Ta2O5 in Pmmn | PBEsol | mean atomic volume 13.8 A^3/atom; vs expt.: Ta2O5 (Pmmm): volume = 12.73 Å³/atom (diffraction)
cristobalite-like GeSe2 in I-42d | PET-OMAD-S (machine-learned potential) (remark: doubtful: it includes the strain energy of another functional's geometry) | formation enthalpy -0.22 eV atom⁻¹; vs expt.: GeSe2 (phase not stated): formation enthalpy = -0.311 eV/atom (298 K)
orthorhombic Sn2AsBr in Amm2, orthorhombic, uniaxial strain ε = +3% along [100] | rev-vdW-DF2 | mean atomic volume 28.1 A^3/atom
tetragonal ordered BaZr0.5Ti0.5O3 in P4/mmm, tetragonal, uniaxial strain ε = -2% along [110] | PW91 | calculated electronic band gap 1.77 eV; vs expt.: unstrained BaZr0.5Ti0.5O3 (alloy, Pm-3m): band gap = 3.3 eV (diffuse reflectance)
AgTa2Sb3 in P-4m2 | PBE | electronic DOS in a window of about ±0.2 eV centered on the Fermi energy 0.519 states/eV per atom
tetragonal Pb3SnRu2O9 in P4/mmm, tetragonal, under biaxial strain of +3% in the (001) plane | PBEsol | lattice constant a 4.102 Å | unit cell dimension c 11.75 Å | density ρ 9.128 g/cm3 | average nearest-neighbor distance ⟨d_NN⟩ 2.154 Å | minimum distance from O to its nearest neighbors 1.899 Å | longest O bond length in the first coordination shell 2.051 Å
monoclinic ordered YSc0.5Al0.5N2 in P2/m, monoclinic | PBEsol | density ρ 5.253 g/cm3 | average nearest-neighbor distance ⟨d_NN⟩ 2.247 Å | lattice constant a 5.619 Å | cell length b 3.241 Å | unit cell dimension c 5.659 Å | conventional unit cell angle β 110.3 °
orthorhombic NbMoO5 in Amm2, orthorhombic, under biaxial strain of -0.75% in the (001) plane | CHGNet 0.3.0 (machine-learned potential) | total energy per atom referenced to zero strain 1.560 meV per atom | half-trace of the in-plane stress tensor (compression negative) -2.308 GPa
orthorhombic ZrSn3O8 in Fmm2, orthorhombic, at 3 GPa | HSE06@PBE | calculated smallest direct gap 4.689 eV
Sb3GaSe2Te4, atomically thin sheet | HSE06@PBE | calculated smallest direct gap 0.940 eV
Cu3O2Se in P-6m2 | PBEsol | mean atomic volume 13.4 A^3/atom
orthorhombic ordered Sn0.25Si0.75O2 in Cmmm, orthorhombic, uniaxial strain ε = -1.6% along [001] | PET-OMat-S (machine-learned potential) | total energy per atom referenced to zero strain 3.516 meV per atom | uniaxial stress σ (positive in tension) -7.843 GPa